Computed values

According to PBEsol, In2AlSb3 (P3m1) has a heat of formation of -0.07 eV/atom. At the rVV10 level, a sheet of CrSBr (Pmmn) (1 layer) shows a calculated VBM–CBM gap of 0.61 eV. As measured, CrSBr (Pmmn) has an optical gap of 1.32 eV (film, 15 layers, 4 K, micro-photoluminescence). At the PBE level, the $\mathrm{V_{Zr}}^{0}$ defect (site 1 of 2) in HfZr$_{2}$TiO$_{8}$ (#6) (supercell of 24 atoms) shows a net μ$_{spin}$ per cell of 4 Bohr magnetons and a maximum spin magnetic moment on a single atom of 0.872 Bohr magnetons. According to MACE-MPA-0 (machine-learned potential), Sc$_{2}$InN$_{3}$ (#12) has an atomic volume of 11.9 Å3/atom. According to r2SCAN, the $\mathrm{Si_{B}}$ defect in a sheet of BN (boron nitride) (substitution level 1/16) has a net μ$_{spin}$ per cell of 1 Bohr magnetons and a maximum spin magnetic moment on a single atom of 0.251 Bohr magnetons. At the PET-MAD-S 1.6+D3(BJ) (machine-learned potential) level, a 2D form of Bi$_{3}$SbS$_{3}$Te$_{3}$ (#6) (2L) shows a cleavage energy E$_{cl}$ of 0.33 J/m2. At the PBEsol level, the $\mathrm{Cs_{i}}^{0}$ defect in Cs$_{2}$CoNiCl$_{6}$ (#164) (supercell of 30 atoms) shows a net μ$_{spin}$ per cell of 14 Bohr magnetons and a maximum spin magnetic moment on a single atom of 2.412 Bohr magnetons. At the PBEsol level, the (10-10) surface of HfTa2C3 (P-3m1) (8.3 Å film) shows an electronic density of states near the Fermi level (within about 0.2 eV) of 0.350 states/eV per atom. According to PBEsol, the (010) surface of HfZrO4 (P21/m) (5.4 Å film) has a surface energy of 1.70 J/m2. At the PBE+D3(BJ) level, a neutral Ga vacancy (site 4 of 4) in Ga2SeS (P-3m1) (48-atom cell) (remark: doubtful) shows a net μ$_{spin}$ per cell of 0.110 Bohr magnetons and a maximum spin magnetic moment on a single atom of 0.005 Bohr magnetons. According to PBEsol, Zn substituting for Al in RuCuAl4 (P4/mmm) (6.25% Zn) has an electronic density of states near the Fermi level (within about 0.4 eV) of 0.369 states/eV per atom. At the PBE level, the (001) surface of Hf2ZrMoPb2 (Immm) (22.7 Å film) shows an E$_{vac}$ − E$_{F}$ of 4.15 eV. According to PBE, a neutral Zn interstitial in MgZn3O4 (R3m) (32-atom cell, from the pure elements) has a formation energy of 3.76 eV. According to PET-MAD-S 1.6+D3(BJ) (machine-learned potential), Bi2TeSe2 (C2/m) has a heat of formation of -0.41 eV/atom. Experimentally, Bi2TeSe2 (R-3m) has a formation enthalpy of -128 kJ/mol. According to PBE, the $\mathrm{V_{Y}}^{0}$ defect (site 2 of 2) in cubic yttrium oxide (supercell of 40 atoms) has a mean outward NN displacement Δr around the defect of 0.318 Å and a max. displacement of host atoms of 0.333 Å. According to PBEsol, a neutral O vacancy (next to 2 Zr) in Pb2ZrTiO6 (Cm) (30-atom cell, from the pure elements) has a formation energy of 5.15 eV.